{"compound": "CoC₂N₂S₂", "space_group": "C2/m", "observed": "ordered moment = 3.02 μB (for Co, at 1.5 K, by neutron diffraction, on a powder)", "method": "DFT-PBE", "maximum spin magnetic moment on a single atom [μB]": 0.800}
{"compound": "L12 FeCu3", "space_group": "Pm-3m", "method": "DFT (r2SCAN)", "remark": "not the ground state", "maximum spin magnetic moment on a single atom [μB]": 2.914}
{"compound": "NiZrF6", "space_group": "Fm-3m", "method": "DFT-PBE", "maximum spin magnetic moment on a single atom [μB]": 1.696}
{"compound": "Rb2ZnNiCl6", "space_group": "P-3m1", "method": "LDA (VWN)+U", "maximum spin magnetic moment on a single atom [μB]": 1.621}
{"compound": "VCrO₂Cl₂", "system": "atomically thin sheet", "method": "hybrid DFT (HSE06)", "maximum spin magnetic moment on a single atom [μB]": 2.491}
{"compound": "Hf₃VO₈", "space_group": "Cm", "method": "DFT (r2SCAN)", "maximum spin magnetic moment on a single atom [μB]": 1.023}
{"compound": "ordered AlP₀.₇₅As₀.₂₅", "space_group": "P-4m2", "system": "neutral vacant phosphorus site (Va_P) (site 2 of 2), biaxial ε∥ = +1.5% on (001), 32 atoms/cell", "method": "DFT (r2SCAN)", "maximum spin magnetic moment on a single atom [μB]": 0.062}
{"compound": "CsHClF", "space_group": "Ima2", "system": "oxygen substitutional on chlorine (O_Cl), 1/8 substitution", "method": "DFT-PBEsol", "remark": "doubtful", "maximum spin magnetic moment on a single atom [μB]": 0.287}
{"compound": "CoCO3", "space_group": "R-3c", "method": "DFT (r2SCAN)", "remark": "not the ground state", "maximum spin magnetic moment on a single atom [μB]": 2.713}
{"compound": "FeCo", "space_group": "Pm-3m", "observed": "ordered moment = 2.8 μB (for Fe, ordered alloy, approximate, neutron diffraction and magnetization)", "method": "DFT-PBEsol", "maximum spin magnetic moment on a single atom [μB]": 2.685, "intraband plasma frequency ωp (isotropic average) [eV]": 6.349, "ρ0λ averaged over transport directions [10⁻¹⁶ Ω m²]": 7.159}
{"compound": "Fe2AlB2", "space_group": "Cmmm", "observed": "ordered moment = 1.19 μB (powder, for Fe, 2 K, saturation magnetization per Fe atom)", "method": "hybrid DFT (HSE06)", "maximum spin magnetic moment on a single atom [μB]": 1.694}
{"compound": "MnNiTi2O6", "space_group": "R3", "method": "MS2", "remark": "not the ground state", "maximum spin magnetic moment on a single atom [μB]": 4.350}
{"compound": "ordered Sc₀.₁₂₅Ga₀.₁₂₅Al₀.₇₅N", "space_group": "C2/m", "system": "neutral vacant nitrogen site (Va_N) (next to 4 Al, 1 Ga and 1 Sc), 48-atom supercell", "method": "DFT-PBEsol", "maximum spin magnetic moment on a single atom [μB]": 0.320}
{"compound": "Na₂MgMn₃O₈", "space_group": "R-3m", "method": "DFT-PBE", "maximum spin magnetic moment on a single atom [μB]": 2.488}
{"compound": "MnZn₃", "space_group": "P6₃/mmc", "system": "(0001) face, 8.7-Å-thick slab", "method": "AM05", "maximum spin magnetic moment on a single atom [μB]": 3.684}
{"compound": "La₅Pb₃Cl", "space_group": "P6₃/mcm", "system": "neutral vacant chlorine site (Va_Cl), 36-atom supercell", "method": "DFT-PBEsol", "maximum spin magnetic moment on a single atom [μB]": 0.057}